compound & symmetry & system & functional & bulk modulus [GPa] & measured \\
\hline
α-WO$_3$ & P4/nmm & - & DFT (PBE) & 156 & WO3 (P21/c): bulk modulus = 27 GPa \\
PdNi3GeSi3 & Pm & - & MACE-MPA-0 (machine-learned potential) & 149 & - \\
CdCu$_3$Sn$_2$O$_8$ & Imm2 & - & MACE-MPA-0 (machine-learned potential) & 105 & - \\
GeSi$_7$ & P$\bar{4}$3m & - & MACE-MPA-0 (machine-learned potential) & 84 & - \\
Al2PAs & P3m1 & - & DFT (PBEsol) & 79 & - \\
cubic perovskite LiBaH$_3$ & - & - & DFT (r2SCAN) & 39 & - \\
Sn3SiC4 & P-43m & - & PET-OMAD-S (machine-learned potential) & 148 & - \\
MgZr$_2$N$_3$Cl & P4/mmm & - & DFT (r2SCAN) & 165 & - \\
BaSrHfTiO$_6$ & P4/nmm & - & DFT (r2SCAN) & 176 & - \\
ZrNb7N8 & Pmmm & - & PET-OMAD-S (machine-learned potential) & 313 & - \\
HfZrN$_2$ & P4/mmm & - & DFT (PBE) & 250 & - \\
Sn$_2$TeS & P4/mmm & cell parameters taken from Pb$_2$TeS & DFT (PBEsol) & 37 & - \\
LiAuTe & Fddd & - & DFT (PBE) & 23 & - \\
hexagonal MoP & - & - & DFT (PBE) & 219 & bulk modulus = 213 GPa (WC-type hexagonal, powder, 300 K, high-pressure synchrotron XRD) \\
Pt$_7$Li & Fm$\bar{3}$m & - & PET-OMat-S (machine-learned potential) & 208 & - \\
LuInGa$_2$O$_6$ & P$\bar{3}$m1 & - & DFT (PBEsol) & 187 & - \\
Hg2Zn3S4Se & R3m & - & PET-OMAD-S (machine-learned potential) & 65 & - \\
In$_2$BN$_3$ & Cmc2$_1$ & - & PET-OMAD-S+D3(BJ) (machine-learned potential) & 194 & - \\
PbCdS$_2$ & P4/mmm & - & rVV10 & 60 & - \\
LaLuSc$_2$O$_6$ & P$\bar{3}$m1 & - & MACE-MPA-0 (machine-learned potential) & 144 & - \\
In2GaN3 & I4/mmm & on the lattice of Sc2GaN3 & PET-OMat-S (machine-learned potential) & 251 & - \\
Ni$_4$ZnAl$_3$ & P4/mmm & - & PET-OMat-S (machine-learned potential) & 155 & - \\
Y$_3$Sc$_2$GaN$_6$ & Cm & - & PET-MAD-S 1.6 (machine-learned potential) & 160 & - \\
Na$_2$WSe$_4$ & Fd$\bar{3}$m & - & PET-MAD-S 1.6 (machine-learned potential) & 25 & - \\